DFT results

rhombohedral Ba₂BiTaO₆, substitutional lutetium on the bismuth site (LuBi), substituted fraction x = 1/4; SOGGA11-X; computed widest gap in the density of states around EF 5.579 eV; computed highest occupied to lowest unoccupied eigenvalue gap 5.579 eV [measured: Ba2BiTaO6 (R-3): band gap = 3.2 eV (film, 40 nm, optical absorption)]
SnGe₂SiSe₈ (space group P4̄); B3PW91; computed widest gap in the density of states around EF 2.933 eV; computed highest occupied to lowest unoccupied eigenvalue gap 2.933 eV
low-pressure Mg₃BN₃, substitutional manganese on the boron site (MnB), substituted fraction x = 1/6; B3PW91; computed widest gap in the density of states around EF 2.006 eV; computed highest occupied to lowest unoccupied eigenvalue gap 2.006 eV; total spin magnetic moment of the cell 4 μ_B; max. atomic spin moment ms 3.678 μ_B
K₃NaZn₂Sn₂ (space group Pm), substitutional cesium on the potassium site (CsK) (site 3 of 3), substituted fraction x = 1/12; hybrid DFT (HSE06); computed widest gap in the density of states around EF 0.526 eV; computed highest occupied to lowest unoccupied eigenvalue gap 0.526 eV
GeSiO₄ (space group P4̄2₁m), neutral silicon-site vacancy (VSi), 24-site supercell; HSEsol; computed widest gap in the density of states around EF 2.901 eV; total spin magnetic moment of the cell 4 μ_B; max. atomic spin moment ms 0.656 μ_B
Ga₂SSeTe (space group Cm), substitutional chlorine on the selenium site (ClSe), substituted fraction x = 1/6; DFT (r2SCAN); computed widest gap in the density of states around EF 0.907 eV; computed highest occupied to lowest unoccupied eigenvalue gap 0.000 eV
In₃Al₂AsSb₄ (space group C2), substitutional bismuth on the antimony site (BiSb) (site 3 of 4), substituted fraction x = 1/12; hybrid DFT (HSE06); computed widest gap in the density of states around EF 0.677 eV; computed highest occupied to lowest unoccupied eigenvalue gap 0.677 eV
Ca₂CrPO₇ (space group Cm), neutral fluorine at an interstitial site (Fᵢ), 33-site supercell; hybrid DFT (HSE06) (remark: doubtful); computed widest gap in the density of states around EF 1.214 eV
α-PbO (space group P4/nmm), substitutional iridium on the lead site (IrPb), substituted fraction x = 1/16; GW (G0W0 from HSE06); computed widest gap in the density of states around EF 0.681 eV; computed highest occupied to lowest unoccupied eigenvalue gap 0.681 eV [measured: undoped PbO (tetragonal, P4/nmm): band gap = 1.9 eV (indirect)]
CsMg2Cd2As3 (space group P-4m2), K substituting for Cs, 1 in 4; hybrid DFT (HSE06); computed widest gap in the density of states around EF 1.350 eV; computed highest occupied to lowest unoccupied eigenvalue gap 1.350 eV
Ag2GeS3 (space group Cm), Be substituting for Ge, 1 in 6; SCAN+rVV10; computed widest gap in the density of states around EF 0.856 eV; computed highest occupied to lowest unoccupied eigenvalue gap 0.000 eV [measured: undoped Ag2GeS3 (Cmc21): band gap = 2.04 eV (powder, UV-vis diffuse reflectance)]
Rb₂PdHg₂Cl₈ (space group C2/m), substitutional selenium on the chlorine site (SeCl) (1-fold site), substituted fraction x = 1/16; hybrid DFT (HSE06); computed widest gap in the density of states around EF 1.840 eV; computed highest occupied to lowest unoccupied eigenvalue gap 1.840 eV; total spin magnetic moment of the cell 1 μ_B; max. atomic spin moment ms 0.401 μ_B
CsBiO₂ (space group C2/c), substitutional antimony on the bismuth site (SbBi), substituted fraction x = 1/8; GW (G0W0 from r2SCAN); computed widest gap in the density of states around EF 3.760 eV; computed highest occupied to lowest unoccupied eigenvalue gap 3.760 eV
orthorhombic Cu₂ZnSiS₄, substitutional tellurium on the sulfur site (TeS) (site 1 of 3), substituted fraction x = 1/16; hybrid DFT (HSE06); computed widest gap in the density of states around EF 2.250 eV; computed highest occupied to lowest unoccupied eigenvalue gap 2.250 eV [measured: undoped Cu2ZnSiS4 (wurtz-stannite, Pmn21): band gap = 3.1 eV (indirect, E parallel to c, extrapolated to 0 K)]
CaSiO₃-walstromite, substitutional palladium on the silicon site (PdSi) (site 2 of 3), substituted fraction x = 1/6; hybrid DFT (HSE06); computed widest gap in the density of states around EF 2.589 eV; computed highest occupied to lowest unoccupied eigenvalue gap 2.589 eV
Hf₂Pt₂AlSb (space group Fdd2), substitutional yttrium on the hafnium site (YHf), substituted fraction x = 1/8; DFT (r2SCAN); computed widest gap in the density of states around EF 1.062 eV; computed highest occupied to lowest unoccupied eigenvalue gap 0.000 eV
Rb2Zn3S4 (space group Ibam), Te substituting for S, 1 in 16; M08-SO; computed widest gap in the density of states around EF 5.049 eV; computed highest occupied to lowest unoccupied eigenvalue gap 5.049 eV
KH4MnO2Cl3 (space group P-1), F substituting for O (site 2 of 2), 1 in 8; DFT-PBEsol; computed widest gap in the density of states around EF 1.096 eV; computed highest occupied to lowest unoccupied eigenvalue gap 0.000 eV
Mo2SSe2Te (space group P3m1), neutral Te vacancy, 24-atom cell; GW (G0W0 from r2SCAN); computed widest gap in the density of states around EF 0.765 eV; computed highest occupied to lowest unoccupied eigenvalue gap 0.765 eV
alpha-CaF₂; r2SCANh; computed widest gap in the density of states around EF 9.051 eV; computed highest occupied to lowest unoccupied eigenvalue gap 9.051 eV [measured: band gap = 12.6 eV]
Ca₅ZnO₆ (space group C2/m), substitutional indium on the calcium site (InCa) (site 3 of 3), substituted fraction x = 1/20; r2SCAN+D4; computed widest gap in the density of states around EF 3.511 eV; computed highest occupied to lowest unoccupied eigenvalue gap 0.000 eV
Sr₆Sn₂O (space group P2₁/c); DFT (r2SCAN); computed widest gap in the density of states around EF 0.282 eV; computed highest occupied to lowest unoccupied eigenvalue gap 0.282 eV
benitoite-type BaSi₄O₉, substitutional rhodium on the silicon site (RhSi) (4-fold site), substituted fraction x = 1/8; hybrid DFT (HSE06); computed widest gap in the density of states around EF 2.459 eV; computed highest occupied to lowest unoccupied eigenvalue gap 2.459 eV; total spin magnetic moment of the cell 1 μ_B; max. atomic spin moment ms 0.497 μ_B
InGa₂Al₃As₆ (space group R3), substitutional silicon on the arsenic site (SiAs) (site 2 of 4), substituted fraction x = 1/24; hybrid DFT (HSE06); computed widest gap in the density of states around EF 1.486 eV; computed highest occupied to lowest unoccupied eigenvalue gap 0.000 eV
Rb₃OI (space group Pm3̄m), substitutional sulfur on the iodine site (SI), substituted fraction x = 1/8; r2SCAN+D4; computed widest gap in the density of states around EF 1.376 eV; computed highest occupied to lowest unoccupied eigenvalue gap 0.000 eV
ScSH (space group P6̄m2), substitutional cadmium on the scandium site (CdSc), substituted fraction x = 1/8; rSCAN (remark: doubtful: the moment doesn't fit the electron count, so bands are partly filled on this k-mesh); computed widest gap in the density of states around EF 1.365 eV; computed highest occupied to lowest unoccupied eigenvalue gap 0.000 eV
MgZn₃S₂Te₂ (space group Pm); AM05; computed widest gap in the density of states around EF 0.710 eV; computed highest occupied to lowest unoccupied eigenvalue gap 0.710 eV
Rb₂MnF₅ (space group P4/mmm), neutral hydrogen at an interstitial site (Hᵢ), 32-site supercell; RS-DDH (remark: doubtful); computed widest gap in the density of states around EF 1.802 eV
Pb₃SnTe₄ (space group Cmmm), substitutional arsenic on the tellurium site (AsTe) (next to 4 Pb and 2 Sn), substituted fraction x = 1/16; hybrid DFT (HSE06); computed widest gap in the density of states around EF 0.576 eV; computed highest occupied to lowest unoccupied eigenvalue gap 0.000 eV
Pb₇S₃Se₃Te (space group Cm), substitutional sodium on the lead site (NaPb) (site 2 of 7), substituted fraction x = 1/21; r2SCAN-L; computed widest gap in the density of states around EF 0.772 eV; computed highest occupied to lowest unoccupied eigenvalue gap 0.000 eV
Zn₈S₇Se (space group P4̄m2); mBJ; computed widest gap in the density of states around EF 3.438 eV; computed highest occupied to lowest unoccupied eigenvalue gap 3.438 eV
Sn₂BiSb₃Te₈ (space group Cm), neutral tellurium-site vacancy (VTe) (site 5 of 8), 42-site supercell; B3PW91; computed widest gap in the density of states around EF 0.597 eV; computed highest occupied to lowest unoccupied eigenvalue gap 0.597 eV